Computed values

HSE06 run on Au6AgPd [Cmmm] finished: volume = 17.2 Å³/atom
HSE06 run on AuCu4InSn2 [Pmm2, #25] (remark: doubtful: it relaxed to a cell whose proportions differ from the given one's by over 8%) finished: volume = 18.4 Å³/atom
PET-OMat-S (machine-learned potential) run on Al4AsN3 [P3m1, #156] finished: volume = 13.5 Å³/atom
HISS run on HfGe2 [Cmcm] finished: volume = 17.6 Å³/atom [experimental value: volume 18.03 Å³/atom (diffraction)]
vdW-DF3-opt1 run on Rh (elemental rhodium) [I4/mmm, #139] finished: volume = 14.0 Å³/atom [experimental value: Rh (Fm-3m): volume 13.75 Å³/atom (diffraction)]
PBEsol run on MnAu5 [P-62m], at 6 GPa finished: volume = 16.0 Å³/atom
SOGGA run on Li3AgSr4As4 [I-42m, #121] finished: volume = 22.9 Å³/atom
B1WC run on CdIn2GeSb4 [I-42m, #121] finished: volume = 32.3 Å³/atom
PET-OMAD-S+D3(BJ) (machine-learned potential) run on Ag2HgSnSe3S [Cm] finished: volume = 25.3 Å³/atom
r2SCAN run on ZnIn4N4S [R3m, #160] finished: volume = 16.3 Å³/atom
SevenNet-l3i5 (machine-learned potential) run on Cu2GeS2Te [Imm2, #44], [010] axis strained uniaxially by +1% finished: volume = 21.5 Å³/atom
PBEsol run on Si5C [Imm2, #44], at 3 gigapascals finished: volume = 15.8 Å³/atom
PET-OMAD-S (machine-learned potential) run on ZrSn3O8 [Pmmm, #47] finished: volume = 12.3 Å³/atom
SCAN+rVV10 run on In2PbCl2Br2 [C2/m, #12] finished: volume = 33.0 Å³/atom
PBEsol run on ZnY2F8 [C2/m, #12] finished: volume = 13.1 Å³/atom
r2SCAN run on SrAl2O4 (strontium monoaluminate) [Pnma, #62], at 2.5 gigapascals finished: volume = 10.0 Å³/atom [experimental value: SrAl2O4 (P21) at ambient pressure: volume 13.71 Å³/atom (diffraction)]
TM run on BaSrNb2O6 [Fm-3m], at 2.5 GPa finished: volume = 13.3 Å³/atom
MS-B86bl run on D019 Fe3Ga, biaxial ε∥ = +1.6%, (10-10) plane finished: volume = 12.1 Å³/atom [experimental value: unstrained Fe3Ga (Pm-3m): volume 12.67 Å³/atom (diffraction)]
r2SCAN run on CaBe3 [P63/mmc] finished: volume = 16.0 Å³/atom
MS0 run on CsRb2At3 [P-3m1, #164], biaxial ε∥ = +1%, (0001) plane finished: volume = 58.2 Å³/atom
MS1 run on AgCd2GaTe4 [I-42m, #121], biaxial ε∥ = +0.5%, (001) plane finished: volume = 32.8 Å³/atom
Stillinger-Weber (force field) run on cinnabar-type cadmium(II) telluride [P3_121, #152], [1-100] axis strained uniaxially by +0.5% finished: volume = 32.6 Å³/atom [experimental value: unstrained CdTe (F-43m): volume 34.01 Å³/atom (diffraction)]
PBEsol run on K2AcScSe4 [P2/m, #10] finished: volume = 29.5 Å³/atom
PET-MAD-S 1.6 (machine-learned potential) run on Mg3RhAg2 [P4/mmm, #123] finished: volume = 16.7 Å³/atom